K3NaFe2O8 [P-3m1] by r2SCAN+U -> average QTAIM charge of K 0.88 e, average QTAIM charge of Na 0.89 e, average QTAIM charge of Fe 1.88 e, average QTAIM charge of O -0.91 e
danburite (CaSi2B2O8) by r2SCAN shifted to the HSE06 gap -> long-wavelength limit of the optical refractive index n∞ 1.62, ε∞ 2.61, refractive index at 589 nm 1.63, birefringence in the long-wavelength limit 0.002, 589 nm birefringence 0.002, Abbe coefficient 89; vs experiment: refractive index 1.633 (danburite, at 589 nm), size of the birefringence 0.006 (danburite, single crystal, at 589 nm, approximate, yellow natural gem)
monoclinic CsMgMnCl6 [C2] by r2SCAN+U+rVV10 shifted to the HSE06 gap -> theoretical excess of the optical onset over the energy gap 0.06 eV, direct-transition absorption onset at α = 10 × 10⁴ cm⁻¹ 2.67 eV, direct-transition absorption coefficient α(589 nm) 0.82 per μm, photovoltaic efficiency limit of a 0.5 μm film from direct optical transitions 13.2 %
Ca2ScPt4Ga3 [P-4m2] by r²SCAN -> reflectance at a wavelength of 450 nm 48 %, reflectance at a wavelength of 550 nm 50 %, reflectance at a wavelength of 633 nm 59 %, reflectance at a wavelength of 650 nm 58 %
monoclinic Na2(SH)Br [P2_1/m] by r²SCAN -> ΔE_hull 5 meV atom⁻¹, cohesive energy (E_coh) 2.96 eV/atom, volumetric mass density 2.54 g/cm³
monoclinic TiRhPt4 [C2/m] by r²SCAN -> formation energy -0.60 eV/atom
monoclinic Sr4ThN4 [C2/m] by r²SCAN -> average volume per atom 21.4 Å^3/atom
trigonal CsHgRhF6 [P312] by r²SCAN -> electron effective mass m* 1.20 mₑ
orthorhombic ErCoSi2 [Cmcm] by r²SCAN -> single-crystal elastic constant C11 203 GPa, single-crystal elastic constant C12 93.1 GPa, single-crystal elastic constant C13 72.7 GPa, single-crystal elastic constant C22 231 GPa, single-crystal elastic constant C23 123 GPa, single-crystal elastic constant C33 238 GPa
orthorhombic VPd5 [Amm2] by r²SCAN -> average volume per atom 14.7 Å^3/atom
CrSnO2 [R-3m] by r2SCAN+U -> plasma frequency 6.67 eV, Fermi velocity vF (rms) 15.4 ×10⁵ m/s, ρλ 17.0 ×10⁻¹⁶ Ω m², ωp,min 0.85 eV, max. plasma freq. 8.15 eV, ρλ product along the best axis 11.4 ×10⁻¹⁶ Ω m²
monoclinic Ac4CuO7 [C2/m] by HSE06 -> theoretical minimum direct band gap 3.15 eV, theoretical SOC-corrected band gap 3.03 eV
orthorhombic Pr3Os [Pnma] by r²SCAN -> absorption cross section per unit volume of a small sphere in water from 400 to 700 nm 13 μm²/μm³, absorption cross section per unit volume of a small sphere in water from 700 to 1350 nm 4.8 μm²/μm³
V12CrSn3 [Pmmm] by r²SCAN -> V 3d PDOS at EF (states/eV/V atom) 0.96, Cr 3d PDOS at EF (states/eV/Cr atom) 0.46, Sn 5s PDOS at EF (states/eV/Sn atom) 0.014, Sn 5p PDOS at EF (states/eV/Sn atom) 0.12
cubic Zr4Pd7Ga6 [Im-3m] by r²SCAN -> average volume per atom 16.6 Å^3/atom
β-palladium chloride by r2SCAN+rVV10 -> average volume per atom 22.8 Å^3/atom; vs experiment: PdCl2 (Pnnm): volume 23.33 Å³/atom (diffraction)